{"formula": "α-bismuth selenide", "measured": "Bi2Se3 (R-3m): Young's modulus 70 GPa (film, on c-plane sapphire, approximate, Berkovich nanoindentation)", "xc": "PBE+D3(BJ)", "Voigt–Reuss–Hill shear modulus [GPa]": 24.16, "Hill Young's modulus EH [GPa]": 60.15, "elastic stiffness coefficient c11 [GPa]": 87.12, "elastic stiffness coefficient c12 [GPa]": 23.67, "elastic stiffness coefficient c13 [GPa]": 25.25}
{"formula": "NaPb2S6I", "sg": "Fm-3m", "xc": "PBE", "density ρ [g/cm^3]": 4.956, "mean distance to the closest neighbouring atom [Å]": 2.690, "unit-cell parameter a [Å]": 10.05, "mean distance between the S site and its first-shell neighbors [Å]": 2.462}
{"formula": "MgCd2ZnS4", "sg": "R3m", "xc": "SevenNet-0 (machine-learned potential)", "frequency of the lowest Γ-point optical mode (negative values denote imaginary frequencies) [cm^-1]": 37.94}
{"formula": "SiO2 (silica)", "sg": "Ibam", "case": "under an applied pressure of 8 GPa", "measured": "SiO2 (P3221) at ambient pressure: volume 12.54 Å³/atom (diffraction)", "xc": "PET-OMAD-S+D3(BJ) (machine-learned potential)", "remark": "doubtful: it relaxed to a cell whose proportions differ from the given one's by over 8%", "cell volume per atom [Å3/atom]": 10.2}
{"formula": "GeSb2S2Te2", "case": "freestanding sheet, biaxial strain ε∥ = -1.6%", "xc": "LDA", "calculated band gap [eV]": 0.74}
{"formula": "Mg3Hg2ZnTe6", "sg": "P3m1", "xc": "PBE", "cell volume per atom [Å3/atom]": 34.3}
{"formula": "Zr3Ti3Hg2", "sg": "R32", "case": "+2% equibiaxial strain in (10-10)", "xc": "PET-OMat-S (machine-learned potential)", "cell volume per atom [Å3/atom]": 20.3}
{"formula": "Mn3PtNi8", "sg": "P4/mmm", "case": "+1.2% equibiaxial strain in (001)", "xc": "PBE", "cell volume per atom [Å3/atom]": 11.9}